Computed values

Q: What does PBE+D3(BJ) give for a two-dimensional structure of BiSbSe₂Te (two monolayers in the same orientation, selenium above tellurium)?
A: The ionization energy is 5.29 eV.

Task: estimate the r2SCAN meta-GGA result for CdHg₂Zn₃Se₃S₃ (Cm) (superlattice with a 2 + 2 repeat).
Answer: ΔHf -0.61 eV per atom

Task: estimate the revTPSS result for In3AlN2Sb2 (Pmm2) (remark: doubtful: it includes the strain energy of another functional's geometry).
Answer: ΔHf 0.11 eV per atom

Q: What does DFT-LDA give for Mo2S2TeSe (R3m) (1 + 1 superlattice)?
A: The orientationally averaged effective hole mass (harmonic average) is 0.880 m₀, the VRH shear modulus G is 40.20 GPa, the polycrystalline Young's modulus (Hill) is 99.06 GPa, the elastic stiffness c11 is 207.7 GPa, the elastic stiffness c12 is 52.87 GPa and the elastic stiffness c13 is 20.84 GPa.

Task: estimate the GGA-PBEsol result for Al₂SbAs (P4̄m2) (superlattice with a 1 + 1 repeat).
Answer: B0 62 GPa

Task: estimate the r2SCAN+D3(BJ)-ATM result for LaScTa₂O₈ (Cm) (remark: doubtful).
Answer: me* 1.59 m₀

Task: estimate the PET-MAD-S 1.6 (machine-learned potential) result for Y₂CF (R3̄m).
Answer: ΔHf -1.80 eV per atom

Q: What does GGA-PBE give for AgYTe₂ (I4̄2d)?
A: The orientationally averaged effective hole mass (harmonic average) is 1.226 m₀.

Task: estimate the DFT-LDA result for a two-dimensional structure of ZrNBr (bilayer, one layer rotated by 180°, Br directly above N).
Answer: E_vac − E_CBM 4.92 eV

Task: estimate the PBE+D3(BJ) result for ZrCl₄ (P2/c).
Answer: ΔHf -1.95 eV per atom
As measured, it has a formation enthalpy of -230 kcal/mol, or -1.99 eV/atom (298 K).

Task: estimate the DFT-LDA result for Y₂Al₂SiGe (C2/m) (superlattice with a 2 + 2 repeat).
Answer: calculated energy gap 0.00 eV

Q: What does PET-OMAD-S (machine-learned potential) give for TaNbW₂C₂N₂ (Pmm2) (superlattice with a 1 + 1 repeat)?
A: The V/N is 10.5 Å³ per atom.

Task: estimate the PBE+D3(BJ) result for AlVSe₄ (P2/m).
Answer: ΔHf -0.60 eV per atom

Task: estimate the rev-vdW-DF2 result for TiMoSe₂S₂ (P6̄m2) (superlattice with a 2 + 2 repeat).
Answer: ΔHf -1.01 eV per atom

Task: estimate the PBE+D3(BJ) result for a two-dimensional structure of InTe (180°-twisted bilayer, Te-on-Te stacking).
Answer: E_vac − E_CBM 3.92 eV

Q: What does DFT-LDA give for PdRuNi₂Ge₂Si₂ (Pm) (superlattice with a 1 + 1 repeat)?
A: The V/N is 13.3 Å³ per atom.

Q: What does r2SCAN meta-GGA give for HfTaZr₂Nb₂N₆ (P3m1) (superlattice with a 1 + 1 repeat)?
A: The V/N is 11.3 Å³ per atom.

Q: What does optB88-vdW give for CaZrIr₄ (F4̄3m) (superlattice with a 1 + 1 repeat)?
A: The calculated energy gap is 0.00 eV.

Task: estimate the HSE06 hybrid DFT result for a sheet of InS (two layers, turned 180°, S over a hollow).
Answer: calculated smallest valence-to-conduction band gap at the same k-point 2.193 eV

Task: estimate the rev-vdW-DF2 result for HfZrS₂SeTe (Pm) (superlattice with a 2 + 2 repeat).
Answer: ΔHf -1.40 eV per atom

Task: estimate the r2SCAN meta-GGA result for Nb₂TiCN₂ (Pm).
Answer: calculated density 6.675 g cm⁻³, mean nearest-neighbor separation 2.091 Å, lattice parameter a 5.124 Å, b-axis length 2.892 Å, lattice parameter c 5.260 Å and ∠(a, c) of the conventional cell 119.1 deg

Q: What does GLLB-SC give for 4H-ZnS?
A: The me* is 0.21 m₀.
Experimentally, ZnS (phase not stated) has an electron mass of 0.28 m_e (at Γ).

Q: What does r2SCAN+D3(BJ) give for a two-dimensional structure of InGaSSe (bilayer, one layer rotated by 180°, S directly above Se) (remark: doubtful)?
A: The ionization energy is 5.59 eV.

Q: What does GGA-PBE give for ScTaO₄ (Cmmm)?
A: The orientationally averaged effective hole mass (harmonic average) is 2.227 m₀.

Task: estimate the EAM (force field) result for Co₂PdPtNi₄ (P2/m) (superlattice with a 1 + 1 repeat).
Answer: B0 184 GPa

Q: What does HSEsol give for a two-dimensional structure of MoS₂ (parallel-stacked bilayer, S on top of S)?
A: The calculated energy gap is 2.17 eV.

Q: What does GGA-PBEsol give for NaTaO₃ (Amm2)?
A: The ΔHf is -2.66 eV per atom.
Experiment gives NaTaO3 (orthorhombic perovskite, Pnma) a formation enthalpy of -1378 kJ/mol (powder, 298 K, oxide melt solution calorimetry with thermochemical cycle).

Task: estimate the GGA-PBEsol result for a two-dimensional structure of CdSc₂Se₄ (2L, θ = 0°, Se aligned over a deeper Se atom).
Answer: ionization energy 5.55 eV

Q: What does GGA-PBEsol give for AgPb (P4/mmm) (superlattice with a 1 + 1 repeat)?
A: The out-of-plane (c-axis) ρλ product is 10.49 10⁻¹⁶ Ω m².

Task: estimate the HSE06 hybrid DFT result for a two-dimensional structure of GaSe (bilayer, 180° twist, Se above a hollow site).
Answer: calculated smallest valence-to-conduction band gap at the same k-point 2.484 eV

Task: estimate the r2SCAN meta-GGA result for HfTaNbC₃ (P3m1).
Answer: DOS within ~0.4 eV of EF 0.264 states/eV per atom

Q: What does MS2 give for a sheet of CdCl2 (two layers, parallel, Cl over Cd)?
A: The ionization energy is 8.26 eV.